Within DFT-r2SCAN, the (100) SrCu₂Sb₂ surface (P4/nmm) (film thickness 11.5 Å) (remark: doubtful: it includes the strain energy of another functional's geometry) is found to have a γ_surf of 0.65 J m⁻².
Within DFT-HSE06, In₂SeS (P3̄m1) is found to have a calculated lowest direct bandgap of 1.350 eV.
PdBiSb (P-1) was studied in AM05, where its heat of formation equals -0.24 eV atom⁻¹.
In experiments on Mo2CoS4 (C2/m), a = 13.091, b = 3.277, c = 5.897 Å (diffraction, on the paper's own axes). Within DFT-PBE, Mo₂CoS₄ (C2/m) is found to have a length of lattice vector a of 12.38 Å, a b-axis lattice constant of 3.203 Å, a c-axis length of 5.921 Å, a density ρ of 5.909 g/cm3, a mean NN distance of 2.332 Å and a lattice angle β of the conventional cell of 114.8 deg.
the (100) niobium arsenide surface (I4₁md) (film thickness 3.4 Å) was studied in DFT-HSE06, where its valence band maximum below the vacuum level equals 4.94 eV.
Within PBE+D3(BJ), the point defect Cuᵢ× in gallium(II) sulfide (R3̄m) (28-atom supercell, S-rich conditions) is found to have a ΔE_f of 2.08 eV.
TiVO₄ (Cmcm) was studied in DFT (LDA) (remark: doubtful), where its mean atomic volume equals 11.4 Å³ per atom.
Experimentally, VO2 (P21/c) has a work function of 4.81 eV. Within DFT (LDA), the (100) rutile vanadium dioxide surface (film thickness 6.9 Å) is found to have a vacuum work function of 5.91 eV.
Within DFT-PBE, P substituting for S (next to 3 Sn) in MoSn3S8 (R-3m) (1 in 16) (remark: doubtful: the average over energy may be far from the value at the Fermi level itself, and can even change the other way) is found to have a D(E) averaged from about 0.4 eV below to about 0.4 eV above E_F of 0.452 states/eV per atom.
As measured, YN (Fm-3m) has a = 4.894 Å (B1). Within DFT-PBE, B1 yttrium nitride is found to have a length of lattice vector a of 4.904 Å.
Mo₃Co₃Ge₂Si₂ (Pm) was studied in PET-OMat-S (machine-learned potential), where its mean atomic volume equals 14.1 Å³ per atom.
A neutral Na vacancy (next to 6 Br) in Na2NBr (P-6m2) (32-atom cell) was studied in DFT-PBEsol, where its D(E) averaged from about 0.4 eV below to about 0.4 eV above E_F equals 0.330 states/eV per atom.
The point defect Nb_Na× in ilmenite-type sodium niobate (R3̄) (40-atom simulation cell) was studied in DFT-PBEsol, where its net spin magnetic moment per cell equals 2 Bohr magnetons.
The point defect Auᵢ× in Th₃Au₄ (R3̄) (28-atom supercell, Au-rich conditions) was studied in DFT-PBEsol, where its ΔE_f equals 1.01 eV.
TaNbCN (Imm2) was studied in DFT-PBE, where its heat of formation equals -0.73 eV atom⁻¹.
The point defect Br_Se in CdI2-type tin diselenide (1 of 18 replaced) was studied in PBE+D3(BJ), where its length of lattice vector a equals 3.871 Å, its c-axis length equals 5.877 Å, its average of the 3 shortest interatomic distances from the doping site equals 2.914 Å and its ΔV_atom/V_atom equals -0.429 %.
The (100) surface of HfO2 (P42/nmc) (7.2 Å film) was studied in DFT-PBEsol (remark: doubtful: it includes the strain energy of another functional's geometry), where its γ_surf equals 1.15 J m⁻².
Within vdW-DF-C09, the (001) Ni₂Cu₃ surface (Immm) (film thickness 6.2 Å) is found to have a vacuum work function of 4.80 eV.
Within DFT-r2SCAN, Sn₃PtS₇Se (R3m) is found to have a length of lattice vector a of 7.436 Å and a c-axis length of 17.65 Å.
the (010) TaTiSi₂ surface (Cmmm) (film thickness 11.1 Å) was studied in DFT (LDA), where its vacuum work function equals 4.18 eV.
ZrSnS₄ (Imma) was studied in PET-MAD-S 1.6 (machine-learned potential), where its G_VRH equals 25.85 GPa and its Young's modulus (Voigt–Reuss–Hill average) equals 64.61 GPa.
Within DFT-PBEsol, Sc₃AlIn₂N₆ (Cm) is found to have a mean atomic volume of 11.2 Å³ per atom.
Within DFT-PBEsol, the point defect V_N× (site 3 of 5) in InGa₂Al₂N₅ (R3m) (30-atom simulation cell) (remark: doubtful) is found to have a net spin magnetic moment per cell of 0.125 Bohr magnetons and a highest spin moment of any atom of 0.015 Bohr magnetons.
Mg₇ZnS₆SeTe (Cm) was studied in SevenNet-l3i5+D3(BJ) (machine-learned potential), where its mean atomic volume equals 23.5 Å³ per atom.
Within DFT-r2SCAN, Si₃CO₈ (C2) is found to have a hole effective mass m_h* harmonically averaged over directions of 2.201 mₑ, a highest zone-center phonon frequency of the computed cell of 1196 cm^-1 and an energy of mixing ΔE_mix (reference states: SiO₂ and CO₂, both in space group P41212) of 34.14 meV per atom.
As measured, Si3N4 (P63/m) has a = 7.608, c = 2.91 Å (β). Within DFT-PBE, β-silicon nitride (P6₃/m) is found to have a length of lattice vector a of 7.660 Å and a c-axis length of 2.926 Å.
The point defect Cd_Al in Cr₂AlB₂ MAB phase (+1% biaxial strain in the (100) plane (indexed on the ordered cell), 1 in 5) was studied in DFT-PBEsol, where its substitution energy equals 2.33 eV.
The point defect v_N× (next to 3 Nb and 3 V) in Nb₂VN₃ (P6̄m2) (24-atom simulation cell) was studied in vdW-DF-C09, where its D(E) averaged from about 0.4 eV below to about 0.4 eV above E_F equals 0.401 states/eV per atom, its degree of spin polarisation around E_F equals 5.10 %, its net spin magnetic moment per cell equals 0.477 Bohr magnetons and its highest spin moment of any atom equals 0.137 Bohr magnetons.
A 2D form of HfPtS₂Se₂ (Pm) (2L) was studied in DFT (LDA) (remark: doubtful: the gap is so narrow that the bands may be inverted), where its electron effective mass equals 0.45 mₑ.
the (010) Pb₂SnS₂Se surface (Cm) (film thickness 8.5 Å) was studied in DFT-r2SCAN, where its calculated electronic band gap equals 1.32 eV.
The (110) surface of B2 TiCo (Pm-3m) (6.3 Å film) was studied in DFT-PBE, where its γ_surf equals 1.86 J m⁻².
Within DFT-PBEsol, the (112̄0) HfSiC₂ surface (P3m1) (film thickness 8.2 Å) is found to have a valence band maximum below the vacuum level of 3.70 eV.